Simulation summary

α-tin by DFT (LDA) → Vickers hardness (empirical estimate) 3.554 GPa, longitudinal speed of sound in a polycrystal 3.637 km/s, transverse speed of sound in a polycrystal 2.013 km/s, elastic Debye temperature 206.2 K; vs experiment: Debye temperature 210 K (gray, calorimetric, low-temperature limit); Sn (I41/amd): longitudinal speed of sound 3400 m/s (298 K, approximate typical value), transverse speed of sound 1.67 km/s (298 K, rolled); Sn (body-centred tetragonal, I41/amd): Vickers hardness 5.2 kgf/mm²
gallium phosphide (GaP) by GFN1-xTB (tight binding) → Vickers hardness (empirical estimate) 5.999 GPa, longitudinal speed of sound in a polycrystal 5.720 km/s, transverse speed of sound in a polycrystal 3.272 km/s, elastic Debye temperature 383.2 K; vs experiment: Knoop hardness 9.45 GPa (25 g load, varies by ±1550 MPa with indenter orientation), longitudinal speed of sound 6.33 km/s, transverse speed of sound 3.75 km/s, Debye temperature 446 K (sphalerite)
silicon (Si) by GFN1-xTB (tight binding) → Vickers hardness (empirical estimate) 7.071 GPa, longitudinal speed of sound in a polycrystal 8.308 km/s, transverse speed of sound in a polycrystal 4.698 km/s, elastic Debye temperature 555.3 K; vs experiment: microindentation hardness 11.27 GPa, longitudinal speed of sound 8430 m/s, transverse speed of sound 5.35 km/s (298 K, isotropic average from elastic moduli), Debye temperature 645 K (cubic, single crystal)
Ga4N3P [#215] by DFT-PBEsol → Vickers hardness (empirical estimate) 12.10 GPa, longitudinal speed of sound in a polycrystal 6.803 km/s, transverse speed of sound in a polycrystal 3.825 km/s, elastic Debye temperature 534.3 K
indium antimonide (InSb) by DFT-PBE (remark: doubtful) → Vickers hardness (empirical estimate) 2.791 GPa, longitudinal speed of sound in a polycrystal 3.380 km/s, transverse speed of sound in a polycrystal 1.856 km/s, elastic Debye temperature 185.5 K; vs experiment: Vickers hardness 220 kgf/mm² (sphalerite, square pyramid, H50), longitudinal speed of sound 3.66 km/s (298 K), transverse speed of sound 1.91 km/s (293 K), Debye temperature 202 K
zinc-blende aluminum phosphide by MACE-MPA-0+D3(BJ) (machine-learned potential) → Vickers hardness (empirical estimate) 6.601 GPa, longitudinal speed of sound in a polycrystal 8.183 km/s, transverse speed of sound in a polycrystal 4.276 km/s, elastic Debye temperature 523.6 K; vs experiment: Knoop hardness 500 kgf/mm² (zincblende, 300 K), Debye temperature 687 K (300 K)
gallium antimonide (GaSb) by DFT (LDA) → Vickers hardness (empirical estimate) 5.222 GPa, longitudinal speed of sound in a polycrystal 4.224 km/s, transverse speed of sound in a polycrystal 2.458 km/s, elastic Debye temperature 268.1 K; vs experiment: hardness 450 kgf/mm² (zincblende), longitudinal speed of sound 4.3 km/s, transverse speed of sound 2.52 km/s, Debye temperature 270 K (sphalerite, at 80 K)
zinc-blende InAs [F-43m] by revTPSS → Vickers hardness (empirical estimate) 3.757 GPa, longitudinal speed of sound in a polycrystal 3.971 km/s, transverse speed of sound in a polycrystal 2.127 km/s, elastic Debye temperature 231.1 K; vs experiment: microindentation hardness 380 kgf/mm², longitudinal speed of sound 4.35 km/s, transverse speed of sound 2.35 km/s, Debye temperature 248 K (cubic, 300 K)
In3GaSb4 [#215] by DFT-PBE (remark: doubtful) → Vickers hardness (empirical estimate) 2.240 GPa, longitudinal speed of sound in a polycrystal 3.291 km/s, transverse speed of sound in a polycrystal 1.662 km/s, elastic Debye temperature 169.9 K
InGa3As4 [#215] by GFN1-xTB (tight binding) → Vickers hardness (empirical estimate) 3.583 GPa, longitudinal speed of sound in a polycrystal 4.173 km/s, transverse speed of sound in a polycrystal 2.112 km/s, elastic Debye temperature 243.2 K
GeSi7 [#215] by PET-OMat-S (machine-learned potential) → Vickers hardness (empirical estimate) 8.887 GPa, longitudinal speed of sound in a polycrystal 7.765 km/s, transverse speed of sound in a polycrystal 4.677 km/s, elastic Debye temperature 560.1 K
zinc-blende GaAs [F-43m] by SevenNet-0 (machine-learned potential) → Vickers hardness (empirical estimate) 3.988 GPa, longitudinal speed of sound in a polycrystal 4.305 km/s, transverse speed of sound in a polycrystal 2.287 km/s, elastic Debye temperature 264.6 K; vs experiment: Knoop hardness 750 kgf/mm² (cubic, 298 K), longitudinal speed of sound 5.24 km/s, transverse speed of sound 3.35 km/s (single crystal, 300 K, piezoelectrically active shear mode), Debye temperature 344 K (0 K)
γ-germanium nitride [#227] by PET-OMat-S (machine-learned potential) → Vickers hardness (empirical estimate) 24.03 GPa, longitudinal speed of sound in a polycrystal 8.152 km/s, transverse speed of sound in a polycrystal 5.007 km/s, elastic Debye temperature 757.7 K; vs experiment: Vickers hardness 25 GPa (load 5 N)
SnSi7 [#215] by DFT-r2SCAN → Vickers hardness (empirical estimate) 9.002 GPa, longitudinal speed of sound in a polycrystal 7.431 km/s, transverse speed of sound in a polycrystal 4.450 km/s, elastic Debye temperature 525.2 K
SiGe7 [#215] by PET-MAD-S 1.6 (machine-learned potential) → Vickers hardness (empirical estimate) 5.968 GPa, longitudinal speed of sound in a polycrystal 4.885 km/s, transverse speed of sound in a polycrystal 2.829 km/s, elastic Debye temperature 330.9 K
cubic aluminum nitride [#216] by PET-MAD-S 1.6 (machine-learned potential) → Vickers hardness (empirical estimate) 20.00 GPa, longitudinal speed of sound in a polycrystal 10.63 km/s, transverse speed of sound in a polycrystal 6.372 km/s, elastic Debye temperature 960.5 K; vs experiment: AlN (P63mc): longitudinal speed of sound 10.73 km/s (ceramic, sample density 3.254 g/cm3), transverse speed of sound 6360 m/s; AlN (hexagonal, P63mc): Vickers hardness 12.01 GPa; AlN (wurtzite, P63mc): Debye temperature 950 K (0 K, calorimetric)